1. monoclinic zinc tungstate: DFT (PBE) volume 11.4 Å³ per atom [expt.: volume 11.07 Å³/atom (293 K, diffraction)]
2. mohite (dicopper tin trisulfide), -1.6% biaxial strain in the (100) plane: MACE-MPA-0 (machine-learned potential) volume 19.9 Å³ per atom [expt.: unstrained Cu2SnS3 (Cc): volume 20.11 Å³/atom (diffraction)]
3. GeSi<sub>2</sub>N<sub>4</sub> in P2<sub>1</sub>/m, No. 11, -3% biaxial strain in the (001) plane: PET-OMAD-S (machine-learned potential) volume 10.7 Å³ per atom
4. VTiC<sub>2</sub> in R-3m, No. 166: DFT-LDA volume 9.1 Å³ per atom
5. Mg<sub>2</sub>AsI in R3m, No. 160, +1.5% biaxial strain in the (0001) plane: PBE+D3(BJ) volume 31.3 Å³ per atom
6. ScNi<sub>3</sub> in Pm-3m, No. 221: PET-OMat-S (machine-learned potential) volume 12.7 Å³ per atom
7. In2Ga3AlP6 in P3m1: SevenNet-l3i5 (machine-learned potential) volume 22.6 Å³ per atom
8. TaNb3C2N2 in C2/m, +4.5% biaxial strain in the (100) plane: SevenNet-0 (machine-learned potential) volume 11.6 Å³ per atom
9. HgZnS<sub>2</sub> in R3m, No. 160, -1.6% biaxial strain in the (11-20) plane: CHGNet 0.3.0 (machine-learned potential) volume 23.2 Å³ per atom
10. Sr<sub>2</sub>CrAl<sub>3</sub>O<sub>8</sub> in P2<sub>1</sub>, No. 4: PBE+U volume 14.3 Å³ per atom
11. Mg<sub>6</sub>Zn<sub>2</sub>Te<sub>7</sub>Se in Imm2, No. 44, -1.5% biaxial strain in the (001) plane: DFT (PBEsol) volume 24.6 Å³ per atom
12. NiGe (nickel germanide) in Pm-3m, No. 221: LAK volume 13.2 Å³ per atom [expt.: NiGe (Pnma): volume 13.40 Å³/atom (diffraction)]
13. TaSbO5 in Cmcm: PET-OMat-S (machine-learned potential) volume 18.8 Å³ per atom
14. K<sub>2</sub>HgSnBr<sub>6</sub> in P4/mmm, No. 123: DFT (PBE) volume 37.6 Å³ per atom
15. Ge2Sn in P3m1: DFT-LDA volume 25.5 Å³ per atom
16. TiWCoAl5 in P4/mmm: DFT (PBE) volume 14.7 Å³ per atom
17. CrFeNi<sub>2</sub> in P4mm, No. 99: DFT (PBE) volume 11.1 Å³ per atom
18. L10 PdPt in P4/mmm, No. 123: r2SCAN meta-GGA volume 15.0 Å³ per atom
19. cubic SrRuO3 in Pm-3m, at 5 GPa: DFT (PBEsol) volume 11.7 Å³ per atom [expt.: SrRuO3 (Pnma) at ambient pressure: volume 12.08 Å³/atom (diffraction)]
20. monoclinic copper germanium sulfide in Cc, No. 9: PBEsol+D3(BJ) volume 17.7 Å³ per atom
21. BaS<sub>2</sub> (barium disulfide) in C2/c, No. 15: MACE-MPA-0 (machine-learned potential) volume 30.7 Å³ per atom [expt.: volume 29.04 Å³/atom (diffraction)]
22. PbYGaO4 in I4mm: MACE-MPA-0+D3(BJ) (machine-learned potential) volume 12.9 Å³ per atom
23. delafossite YCuO<sub>2</sub> in R-3m, No. 166: SevenNet-0 (machine-learned potential) volume 15.8 Å³ per atom
24. Fe<sub>2</sub>PtNi in Pmm2, No. 25: PET-OMat-S (machine-learned potential) volume 12.7 Å³ per atom